{"formula": "BiInPt2Y", "sg": "P4/nmm, tetragonal", "xc": "PET-MAD-S 1.6 (machine-learned potential)", "remark": "doubtful: it relaxed to a cell whose proportions differ from the given one's by over 8%; without LO-TO splitting", "highest Γ-point phonon frequency [cm^-1]": 207}
{"formula": "PdS2", "sg": "Pa-3, cubic", "case": "at the lattice parameters of PdSe2", "measured": "PdS2 (Pbca): highest zone-centre phonon = 482 cm⁻¹ (film, 10 nm, polarized Raman)", "xc": "PET-MAD-S 1.6 (machine-learned potential)", "remark": "without LO-TO splitting", "highest Γ-point phonon frequency [cm^-1]": 435}
{"formula": "BiLiSe3", "sg": "R-3c, rhombohedral", "xc": "PBEsol", "remark": "without LO-TO splitting", "highest Γ-point phonon frequency [cm^-1]": 392}
{"formula": "SnPb2S3", "sg": "Immm, orthorhombic", "xc": "r2SCAN", "remark": "without LO-TO splitting", "highest Γ-point phonon frequency [cm^-1]": 206}
{"formula": "Hg2ClI", "sg": "I4mm", "case": "+1% uniaxial strain along [110]", "xc": "r2SCAN+D3(BJ)", "remark": "without LO-TO splitting", "highest Γ-point phonon frequency [cm^-1]": 248}
{"formula": "Al2NP", "sg": "P3m1", "xc": "PBE+D3", "remark": "without LO-TO splitting", "highest Γ-point phonon frequency [cm^-1]": 644}
{"formula": "CdSi2", "sg": "R-3m, rhombohedral", "xc": "PBEsol", "remark": "without LO-TO splitting", "highest Γ-point phonon frequency [cm^-1]": 443}
{"formula": "W4S3Te5", "sg": "P3m1, trigonal", "xc": "rVV10", "remark": "without LO-TO splitting", "highest Γ-point phonon frequency [cm^-1]": 367}
{"formula": "WAsSe4", "sg": "I41/a, tetragonal", "xc": "PET-OMAD-S (machine-learned potential)", "remark": "without LO-TO splitting", "highest Γ-point phonon frequency [cm^-1]": 227}
{"formula": "ZrTiS2Se2", "sg": "P3m1", "case": "-1.5% biaxial strain in the (0001) plane", "xc": "PBE+D3(BJ)", "remark": "without LO-TO splitting", "highest Γ-point phonon frequency [cm^-1]": 354}
{"formula": "tetragonal WSi2", "sg": "I4/mmm, tetragonal", "case": "-2% [100] uniaxial strain", "measured": "WSi2 (I4/mmm): highest zone-centre phonon = 450 cm⁻¹ (film, Raman scattering)", "xc": "PBEsol", "remark": "without LO-TO splitting", "highest Γ-point phonon frequency [cm^-1]": 449}
{"formula": "Hg2GaAlO4", "sg": "P-3m1", "xc": "PBE", "remark": "without LO-TO splitting", "highest Γ-point phonon frequency [cm^-1]": 575}
{"formula": "WHfCN", "sg": "P4/mmm", "xc": "SevenNet-l3i5 (machine-learned potential)", "remark": "without LO-TO splitting", "highest Γ-point phonon frequency [cm^-1]": 512}
{"formula": "SnGeO4", "sg": "F-43m, cubic", "xc": "PBEsol", "remark": "without LO-TO splitting", "highest Γ-point phonon frequency [cm^-1]": 1016}
{"formula": "ZnK6Te4", "sg": "P63mc, hexagonal", "xc": "PBE", "remark": "without LO-TO splitting", "highest Γ-point phonon frequency [cm^-1]": 149}
{"formula": "β-PdBi2", "xc": "PBE+D3(BJ)", "remark": "without LO-TO splitting", "highest Γ-point phonon frequency [cm^-1]": 107}
{"formula": "CoMnSrAs2", "sg": "I-4m2, tetragonal", "xc": "MACE-MPA-0 (machine-learned potential)", "remark": "without LO-TO splitting", "highest Γ-point phonon frequency [cm^-1]": 250}
{"formula": "GeTe", "case": "atomically thin sheet, strained +1% along both in-plane axes", "xc": "PBEsol", "remark": "without LO-TO splitting", "highest Γ-point phonon frequency [cm^-1]": 198}
{"formula": "SnRuZrMg", "sg": "F-43m, cubic", "xc": "SevenNet-l3i5 (machine-learned potential)", "remark": "without LO-TO splitting", "highest Γ-point phonon frequency [cm^-1]": 191}
{"formula": "SnS", "case": "sheet", "xc": "LDA", "remark": "without LO-TO splitting", "highest Γ-point phonon frequency [cm^-1]": 298}
{"formula": "normal spinel Al2NiO4", "measured": "Al2NiO4 (alloy, Fd-3m): highest zone-centre phonon = 748 cm⁻¹ (nanostructure, Raman)", "xc": "rigid-ion Morse (force field)", "remark": "without LO-TO splitting", "highest Γ-point phonon frequency [cm^-1]": 958}
{"formula": "In4AsSb3", "sg": "Amm2, orthorhombic", "case": "at the lattice parameters of Ga4AsSb3", "xc": "PBEsol", "remark": "without LO-TO splitting", "highest Γ-point phonon frequency [cm^-1]": 266}
{"formula": "CuAuCs2O2", "sg": "C2/m, monoclinic", "xc": "SevenNet-0 (machine-learned potential)", "remark": "without LO-TO splitting", "highest Γ-point phonon frequency [cm^-1]": 589}
{"formula": "hexagonal-diamond Ge", "sg": "P63/mmc", "case": "+3% shear strain between [1-100] and [0001]", "measured": "unstrained Ge (4-layer polytype, P63/mmc): highest zone-centre phonon = 299 cm⁻¹ (powder, Raman)", "xc": "r2SCAN", "remark": "without LO-TO splitting", "highest Γ-point phonon frequency [cm^-1]": 299}